DFT results

According to DFT-HSE06, an Y substitutional on Sr in double perovskite Sr2InSbO6 (12.5% Y) has a calculated largest gap near EF of 3.280 eV and a calculated gap between the highest occupied and lowest unoccupied levels of 0.000 eV. Experimentally, undoped Sr2InSbO6 (P21/c) has a band gap of 4.2 eV (powder, diffuse reflectance). At the DFT-PBEsol level, Pt3NiAl5(11-20) (No. 156) (4.1 Å film) shows a workfunction of 4.67 eV. At the PBEsol+DMFT level, Nb5Fe (No. 65) shows a largest paramagnetic-state d-shell local moment at long times of 0.392 Bohr magnetons, a maximum instantaneous local moment of a d shell of 1.851 Bohr magnetons and a quasiparticle mass enhancement of 1.243. At the PET-OMAD-S (machine-learned potential) level, MgY2S3(10-10) (No. 164) (9.8 Å film) shows a surface formation energy of 1.26 J m⁻².